Simulation summary

compound; symmetry; theory; result; measured
RbMnBi; P4/nmm; r²SCAN+rVV10; magnitude of m_s(Mn) with SOC 4.37 Bohr magnetons; -
F6 K2 Na1 Ti1; Immm; r²SCAN+U; "EFG V_zz (K) -0.28 ×10²¹ V/m²; asymmetry parameter of the electric field gradient at K 0.28; K quadrupolar coupling constant C_Q (absolute value) 0.410 MHz; max. NQR freq. (K) 0.208 MHz; EFG V_zz (Na) -0.076 ×10²¹ V/m²; asymmetry parameter of the electric field gradient at Na 0.20"; -
Bi1 Gd3 O7; Cmcm; r2SCAN; K_0 153 GPa; -
Mg14 Ni1 Sn1; Amm2; r2SCAN; ρλ along the worst axis 18.9 ×10⁻¹⁶ Ω m²; -
Cu2 Ga1 Pd6; Fmmm; r2SCAN; "modulus of rigidity (G) 53.4 GPa; Young's modulus 145 GPa; Poisson's ratio 0.36; density 11 g cm⁻³; bulk modulus 174 GPa; A^U 2.3"; -
Al2 P4 Sr3; Pnnm; r²SCAN+rVV10; "modulus of rigidity (G) 35.3 GPa; Young's modulus 86.9 GPa; Poisson's ratio 0.23; density 3.25 g cm⁻³; bulk modulus 50.5 GPa; A^U 0.92"; -
Co4 Ge2 Sc1; P4_2/mnm; r2SCAN; Co magnetic moment 1.67 Bohr magnetons; -
Rb2YbMgBi2; P-4m2; r²SCAN+rVV10; E_f -0.72 eV atom⁻¹; -
Cl7 Cr2 Tl3; I4/mmm; r²SCAN+U+rVV10; "mean net atomic charge of Tl from Bader analysis 0.78 e; mean net atomic charge of Cr from Bader analysis 1.38 e; mean net atomic charge of Cl from Bader analysis -0.73 e"; -
montebrasite (LiAl(PO4)(OH)); -; r²SCAN + SOC; "spin-orbit-induced spin splitting in the valence band 0.00 meV; linear-in-k valence-band spin-splitting parameter 0.00 eV Å; spin-splitting energy ΔE (CB) 0.00 meV; conduction-band spin-splitting constant α 0.00 eV Å"; -
Br4 Ga1 Rb2 Tl1; P2/m; HSE06; calculated E_gap 3.81 eV; -
quadruple perovskite NdCu3Ru4O12; -; r²SCAN+U; atomic volume 10.5 Å3/atom; volume = 10.36 Å³/atom (diffraction)